Q: What does DFT (LDA) give for silver aluminum selenide (AgAlSe2) [P-4m2]?
A: The calculated electronic band gap is 0.55 eV.
Measurements on AgAlSe2 (I-42d) find a band gap of 2.55 eV.

Task: estimate the hybrid DFT (HSE06) result for ordered CdSe0.5Te0.5 [R-3m].
Answer: density of states within about 0.2 eV of the Fermi energy 0.150 states/eV per atom

Task: estimate the DFT (r2SCAN) result for YRhCuSi2 [I-4m2] (on the lattice of YAuCuSi2).
Answer: ρ(300 K) 29.9 uOhm cm

Q: What does DFT-PBEsol give for MgAg2SnS4 [P-42m]?
A: The calculated electronic band gap is 0.41 eV.

Task: estimate the hybrid DFT (HSE06) result for AlIn2As3 [P6_322].
Answer: density of states within about 0.4 eV of the Fermi energy 0.313 states/eV per atom, maximum zone-centre vibrational frequency of the computational cell 206.8 1/cm and E_mix (ref. AlAs and InAs, both P63/mmc) 61.38 meV atom⁻¹

Q: What does DFT-PBEsol give for Hf2CuSn [P4/mmm]?
A: The compression modulus is 124 GPa.

Q: What does PET-OMat-S (machine-learned potential) give for CdBe4SSe4 [I-4m2]?
A: The E_f is -0.76 eV per atom.

Q: What does GW (G0W0@PBEsol) give for Cu4SnSiS6 [Cm] (-1.2% biaxial strain in the (001) plane)?
A: The calculated smallest direct gap is 1.002 eV.
Experimentally, unstrained Cu2Sn0.5Si0.5S3 (alloy, Cc) has a band gap of 1.4 eV.

Q: What does r2SCAN+SOC give for SrYAl4 [F-43m] (-0.5% biaxial strain parallel to (110))?
A: The density of states within about 0.2 eV of the Fermi energy is 0.540 states/eV per atom, the energy relative to the unstrained structure is 0.473 meV atom⁻¹ and the mean in-plane stress (negative in compression) is -0.754 GPa.

Q: What does WC give for BaCu2VS4 [I222]?
A: The density of states within about 0.4 eV of the Fermi energy is 0.309 states/eV per atom, the spin polarization around the Fermi energy is 96.21 % and the largest on-site spin moment is 1.087 Bohr magnetons.

Task: estimate the DFT-PBEsol result for BaCd2O3 [Immm] (remark: without LO-TO splitting).
Answer: highest phonon wavenumber at q = 0 (without LO–TO splitting) 404 1/cm

Q: What does SevenNet-0 (machine-learned potential) give for InGa5P5Sb [P3m1]?
A: The atomic volume is 23.0 A^3/atom.

Q: What does RPA@r2SCAN give for Sc2Ni2Te [P-6m2] (remark: doubtful: it includes the strain energy of another functional's geometry)?
A: The E_f is -0.68 eV per atom.

Q: What does r2SCAN+D3(BJ) give for HfSe2Br2 [C2/m]?
A: The maximum zone-centre vibrational frequency of the computational cell is 316.9 1/cm.

Q: What does SCAN+rVV10 give for SbS2 [C2/m]?
A: The atomic volume is 23.2 A^3/atom.

Q: What does MACE-MPA-0 (machine-learned potential) give for Sc3As2Bi [P-3m1]?
A: The polycrystalline shear modulus in the Voigt-Reuss-Hill approximation is 42.01 GPa, the Hill-averaged Young's modulus is 106.4 GPa, the C11 is 127.1 GPa, the C12 is 41.21 GPa, the C13 is 57.60 GPa and the C33 is 115.8 GPa.

Q: What does DFT-PBEsol give for body-centered cubic vanadium ([111] axis strained uniaxially by -1.5%)?
A: The atomic volume is 12.9 A^3/atom.
In the lab, unstrained V (Im-3m) shows a volume of 13.89 Å³/atom (diffraction).

Q: What does HISS give for Sc4SSe3Te2 [R3m] (lattice fixed to that of In4SSe3Te2)?
A: The calculated electronic band gap is 1.76 eV.

Task: estimate the DFT (r2SCAN) result for CaSnF6 [P312].
Answer: length of lattice vector a 5.251 Å, unit cell dimension c 5.105 Å, D_calc 3.715 g cm⁻³, average nearest-neighbour interatomic distance 2.009 Å, minimum distance from F to its nearest neighbors 1.973 Å and first-shell F bond distance (max.) 1.973 Å

Q: What does DFT (r2SCAN) give for K3SH [Pm-3m]?
A: The conduction-band effective mass is 0.50 m_e.

Task: estimate the DFT (r2SCAN) result for GdYBi [I4/mmm].
Answer: total magnetic moment per atom 2.86 Bohr magnetons per atom

Q: What does RPA@r2SCAN give for CsAuC2 [P4/mmm]?
A: The E_f is 0.14 eV per atom.

Task: estimate the hybrid DFT (HSE06) result for SrAlPt2Sn [I-4m2].
Answer: density of states within about 0.2 eV of the Fermi energy 0.414 states/eV per atom

Q: What does DFT (r2SCAN) give for Zr3N4 [R-3m] (+0.8% biaxial strain in the (0001) plane)?
A: The atomic volume is 12.4 A^3/atom.
When unstrained Zr3N4 (I-43d) is measured, the volume is 10.94 Å³/atom (diffraction).